| compound | space group | case | functional | remark | result | lab value |
|---|---|---|---|---|---|---|
| SiO2 (silica) | R-3 | substitutional Ga impurity at the Si site (GaSi), doped with 8.33% gallium | TASK | - | calculated widest gap near the Fermi level 7.470 eV; calculated gap between filled and empty levels 0.471 eV | undoped SiO2 (amorphous, fused silica): band gap 9.0 eV (298 K) |
| Cs2SnHg2Te4 | P-1 | neutral antisite Hg on the Sn sublattice (HgSn), 36 atoms per supercell | M06-SX | - | calculated widest gap near the Fermi level 1.300 eV; calculated gap between filled and empty levels 1.300 eV | - |
| Cd6SeTe5 | P3m1 | neutral Cd-site vacancy (VCd) (site 2 of 6), 36 atoms per supercell | MS1 | doubtful: the moment doesn't fit the electron count, so bands are partly filled on this k-mesh | calculated widest gap near the Fermi level 0.468 eV; calculated gap between filled and empty levels 0.000 eV | - |
| CaTeO4 (calcium tellurate) | I41/a | neutral O-site vacancy (VO), 24 atoms per supercell | LAK | - | calculated widest gap near the Fermi level 2.973 eV; calculated gap between filled and empty levels 2.973 eV | - |
| CsInBr3 | P-1 | substitutional S impurity at the Br site (SBr) (site 1 of 3), site fraction 1/18 | DFT (PBEsol) | - | calculated widest gap near the Fermi level 1.248 eV; calculated gap between filled and empty levels 0.430 eV | - |
| Sr2ZnO2I2 | C2/m | substitutional Cd impurity at the Zn site (CdZn), site fraction 1/6 | DFT (r2SCAN) | - | calculated widest gap near the Fermi level 3.839 eV; calculated gap between filled and empty levels 3.839 eV | - |
| CsYIn2Br6 | R3 | substitutional I impurity at the Br site (IBr) (site 1 of 2), site fraction 1/18 | WC | - | calculated widest gap near the Fermi level 2.678 eV; calculated gap between filled and empty levels 2.678 eV | - |
| Fr2LiYAt6 | I4/mmm | - | BEEF-vdW | - | calculated widest gap near the Fermi level 2.681 eV; calculated gap between filled and empty levels 2.681 eV | - |
| CdZn3Sn2O8 | R-3m | neutral antisite Zn on the Sn sublattice (ZnSn), 28 atoms per supercell | DFT (r2SCAN) | - | calculated widest gap near the Fermi level 0.710 eV; calculated gap between filled and empty levels 0.000 eV | - |
| Sr2GeO4 | P21/c | H substituting for O (site 3 of 4), 1 in 16 | DFT (r2SCAN) | - | calculated widest gap near the Fermi level 2.529 eV; calculated gap between filled and empty levels 1.091 eV | - |
| Ge4SeTe3 | Pmc21 | - | hybrid DFT (HSE06) | - | calculated widest gap near the Fermi level 0.716 eV; calculated gap between filled and empty levels 0.716 eV | - |
| AgC4N3 | Ima2 | Au substituting for Ag, 1 in 6 | vdW-DF-cx | - | calculated widest gap near the Fermi level 2.837 eV; calculated gap between filled and empty levels 2.837 eV | - |
| InAl3P4 | P-4m2 | neutral In-on-Al antisite (site 2 of 4), 32-atom cell | TASK | - | calculated widest gap near the Fermi level 2.139 eV; calculated gap between filled and empty levels 2.139 eV | - |
| AgZnGaS3 | Cm | - | hybrid DFT (HSE06) | - | calculated widest gap near the Fermi level 1.884 eV; calculated gap between filled and empty levels 1.884 eV | - |
| Ge6SSeTe4 | P3m1 | - | DFT (LDA) | - | calculated widest gap near the Fermi level 0.387 eV; calculated gap between filled and empty levels 0.387 eV | - |
| YInO3 | P63cm | Si substituting for In, 1 in 6 | hybrid DFT (HSE06) | doubtful: the cell isn't fully relaxed | calculated widest gap near the Fermi level 3.417 eV; calculated gap between filled and empty levels 0.000 eV | undoped YInO3 (P63cm): band gap 3.8 eV (powder, diffuse reflectance edge) |
| InS | Pnnm | - | r2SCANh+SOC | - | calculated widest gap near the Fermi level 2.252 eV; calculated gap between filled and empty levels 2.252 eV | band gap 1.9 eV (single crystal, 300 K, optical measurements) |
| SrN6 | Fddd | - | SCAN+rVV10 | - | calculated widest gap near the Fermi level 4.101 eV; calculated gap between filled and empty levels 4.101 eV | - |
| Sr2SbSnP | P-1 | substitutional Cd impurity at the Sb site (CdSb), site fraction 1/6 | hybrid DFT (HSE06) | - | calculated widest gap near the Fermi level 0.300 eV; calculated gap between filled and empty levels 0.300 eV; net spin moment of the cell 1 μB | - |
| Cs2Sr2AsSb | P4mm | neutral antisite Cs on the Sr sublattice (CsSr), 24 atoms per supercell | HISS | doubtful: the k-mesh, or the interpolation on it, may be too coarse | calculated widest gap near the Fermi level 1.059 eV | - |
| Al2SSe2 | I41md | - | hybrid DFT (HSE06) | - | calculated widest gap near the Fermi level 3.575 eV; calculated gap between filled and empty levels 3.575 eV | - |
| YSc6InN8 | P4/mmm | neutral Sc-site vacancy (VSc) (site 3 of 3), 32 atoms per supercell | hybrid DFT (HSE06) | doubtful | calculated widest gap near the Fermi level 0.805 eV; net spin moment of the cell 3 μB | - |
| Y2Sc3InN6 | Pm | neutral Y-site vacancy (VY) (site 1 of 2), 24 atoms per supercell | DFT (PBEsol) | - | calculated widest gap near the Fermi level 0.857 eV; calculated gap between filled and empty levels 0.000 eV | - |
| In3GaAl4N8 | Cm | - | hybrid DFT (HSE06) | - | calculated widest gap near the Fermi level 2.293 eV; calculated gap between filled and empty levels 2.293 eV | - |
| copper molybdate-III | P-1 | substitutional Ti impurity at the Cu site (TiCu), site fraction 1/4 | hybrid DFT (HSE06) | not the ground state; doubtful | calculated widest gap near the Fermi level 0.950 eV | - |
| RbKMg2Bi2 | P4mm | neutral Mg vacancy, 24-atom cell | hybrid DFT (HSE06) | doubtful: the moment doesn't fit the electron count, so bands are partly filled on this k-mesh | calculated widest gap near the Fermi level 0.360 eV; calculated gap between filled and empty levels 0.000 eV; net spin moment of the cell 1 μB; largest spin moment on one atom 0.206 μB | - |
| SrZrO3 | C2/m | - | DFT (r2SCAN) | - | calculated widest gap near the Fermi level 4.393 eV; calculated gap between filled and empty levels 4.393 eV | - |
| Ac2NOCl | P3m1 | - | hybrid DFT (HSE06) | - | calculated widest gap near the Fermi level 2.721 eV; calculated gap between filled and empty levels 2.721 eV | - |
| As2Se3 (arsenic triselenide) | C2/m | substitutional Ti impurity at the As site (TiAs) (3-fold site), site fraction 1/12 | DFT (r2SCAN) | - | calculated widest gap near the Fermi level 0.597 eV; calculated gap between filled and empty levels 0.144 eV | undoped As2Se3 (amorphous): optical gap 1.7 eV (optical absorption edge) |
| Mg3Hg2ZnTe6 | P3m1 | substitutional Se impurity at the Te site (SeTe) (next to 4 Hg), site fraction 1/18 | hybrid DFT (HSE06) | - | calculated widest gap near the Fermi level 0.956 eV; calculated gap between filled and empty levels 0.956 eV | - |
| CsKNiC4N4 | C2/c | neutral N-site vacancy (VN) (site 1 of 2), 44 atoms per supercell | DFT (PBEsol) | doubtful | calculated widest gap near the Fermi level 1.102 eV | - |
| Zr6PS9Te2 | - | sheet, widely separated impurity pair | AM05 | - | calculated widest gap near the Fermi level 0.717 eV; calculated gap between filled and empty levels 0.717 eV | - |